Q: What does HSE06 give for CoBiO3 (Pnma, no. 62)?
A: The calculated bandgap energy is 1.61 eV.
Experimentally, CoBiO3 (tetragonal perovskite, P4mm) has a band gap of 1.7 eV (powder, soft X-ray emission and absorption).